{"formula": "1T-PtS2", "sg": "P-3m1", "xc": "r2SCAN+rVV10", "mean atomic volume [Å³ per atom]": 19, "measured": "volume 18.26 Å³/atom (diffraction)"}
{"formula": "NdCo2Ga5", "sg": "Immm", "xc": "r²SCAN", "mean atomic volume [Å³ per atom]": 16}
{"formula": "Fe4Ti2O9", "sg": "Cc", "xc": "r2SCAN+U", "mean atomic volume [Å³ per atom]": 10}
{"formula": "NaCl-type strontium oxide", "xc": "r²SCAN", "mean atomic volume [Å³ per atom]": 17, "measured": "volume 17.01 Å³/atom (diffraction)"}
{"formula": "Mn5O8", "sg": "C2/m", "xc": "PBE0", "mean atomic volume [Å³ per atom]": 10, "measured": "volume 10.42 Å³/atom (diffraction)"}
{"formula": "Ni", "sg": "Fm-3m", "case": "no spin", "xc": "r²SCAN", "mean atomic volume [Å³ per atom]": 10, "measured": "Ni (Fm-3m): volume 10.94 Å³/atom (293 K, diffraction)"}
{"formula": "Er2S3 (erbium(III) sulfide)", "sg": "Pnma", "xc": "HSE", "mean atomic volume [Å³ per atom]": 21, "measured": "Er2S3 (P21/m): volume 22.95 Å³/atom (diffraction)"}
{"formula": "SrCuZn3", "sg": "Cmcm", "xc": "r²SCAN", "mean atomic volume [Å³ per atom]": 19}
{"formula": "Th2CuB10", "sg": "Pbam", "xc": "r²SCAN", "mean atomic volume [Å³ per atom]": 10}
{"formula": "ThCr2Si2-type SrCo2Si2", "xc": "GGA-PBEsol", "mean atomic volume [Å³ per atom]": 16}
{"formula": "RbScO2", "sg": "P63/mmc", "xc": "r²SCAN", "mean atomic volume [Å³ per atom]": 15, "measured": "volume 14.63 Å³/atom (diffraction)"}
{"formula": "Sr3Au8", "sg": "Immm", "xc": "r²SCAN", "mean atomic volume [Å³ per atom]": 24}